Computed values

DFT-PBEsol run on tetragonal Ti6MnCo [I4/mmm], at 4.5 gigapascals finished: density of states within about 0.2 eV of the Fermi level = 1.131 states/eV per atom
DFT-PBEsol run on monoclinic Ag2CdSiSe3Te [Cm], at 0.5 gigapascals finished: volume = 26 Å³/atom
r2SCAN+D3(BJ)-ATM run on monoclinic Sr2Zr3O8 [C2/m], at 12 gigapascals finished: mean electron effective mass = 1.21 m_e
PET-MAD-S 1.6 (machine-learned potential) run on tetragonal ordered Sr0.5Ca0.5WO4 [I-4] (remark: without LO-TO splitting) finished: highest zone-center phonon frequency = 935 cm-1
DFT-HSE06 run on trigonal CsPdO6Br [P312], +0.75% (11-20) biaxial strain finished: computed band gap = 3.2 eV
SevenNet-0 (machine-learned potential) run on orthorhombic Sc2NbSbO8 [Cmmm] finished: lowest optical phonon at the zone centre (negative if imaginary) = 76.59 cm⁻¹
MACE-MPA-0 (machine-learned potential) run on orthorhombic HfV3SiC2 [Cmcm] finished: lowest optical phonon at the zone centre (negative if imaginary) = -82.79 cm⁻¹
AM05 run on tetragonal Co2B [I4/mcm], at 7.5 gigapascals finished: computed band gap = 0.0 eV; vs lab value: Co2B (I4/mcm) at ambient pressure: band gap = 0 eV (a metal, no gap)
DFT-r2SCAN run on tetragonal MoMnAs [P4/nmm] finished: volume = 16 Å³/atom
HSE06@PBE run on Hf2MoWO10 [Pm] finished: computed smallest direct gap = 2.819 eV
Hartree-Fock run on monoclinic C12H24MnN6O2S4 [P21/c] finished: largest spin moment on one atom = 4.584 μB
MACE-MPA-0 (machine-learned potential) run on SrTiB4 [P6/mmm] finished: shear modulus (Hill average) = 146.2 GPa, Young's modulus (Hill average) = 342.7 GPa, elastic constant C11 = 416.2 GPa, elastic constant C12 = 82.78 GPa, elastic constant C13 = 62.65 GPa, elastic constant C33 = 332.1 GPa
HSE06+D3 run on N [P63/mmc], -2% biaxial strain in the (0001) plane finished: computed smallest direct gap = 9.267 eV; vs lab value: N2 (Pa-3): optical gap = 8.5 eV (film, 6 K, VUV absorption)
DFT-HSE06 run on rhombohedral Ca2OsBiO6 [R-3] finished: onset of strong absorption (10 per μm) = 2.660 eV, reflectance at 589 nm = 19.93 %, refractive index at 589 nm = 2.612, refractive index at 193 nm = 2.262, extinction coefficient at 193 nm = 1.151
DFT-r2SCAN run on tetragonal Zr8V [I4/mmm], +3% (001) biaxial strain finished: strain normal to the (001) plane = -3.023 %
MACE-MPA-0 (machine-learned potential) run on orthorhombic RhCo3Ni [Imm2] finished: elastic Debye temperature = 497.5 K